{"formula": "LiAl3GeSb2", "sg": "Imm2, No. 44", "xc": "DD-RSH-CAM with spin-orbit coupling", "theoretical band gap Eg [eV]": 0.98}
{"formula": "Ti2W7Sn", "sg": "P4/mmm, No. 123", "xc": "HSE06", "theoretical band gap Eg [eV]": 0.00}
{"formula": "Mo2SiSe2S4", "sg": "P21/m", "xc": "HSE06", "theoretical band gap Eg [eV]": 0.89}
{"formula": "In2AlAsP3H3", "sg": "Cmc21, No. 36", "xc": "HSEsol", "theoretical band gap Eg [eV]": 2.19}
{"formula": "PbTi3O7", "sg": "C2, No. 5", "xc": "r²SCAN", "theoretical band gap Eg [eV]": 2.39}
{"formula": "LiVO3", "sg": "R-3", "experimental value": "LiVO3 (C2/c): band gap 3.1 eV (powder, 295 K, diffuse reflectance)", "xc": "DD-r2SCANH", "theoretical band gap Eg [eV]": 4.62}
{"formula": "Ti2RhIr3Zn2", "sg": "Pn-3m", "xc": "r²SCAN", "theoretical band gap Eg [eV]": 0.00}
{"formula": "Sn3TeSe2", "sg": "Pnma, No. 62", "xc": "r2SCAN+rVV10", "theoretical band gap Eg [eV]": 0.62}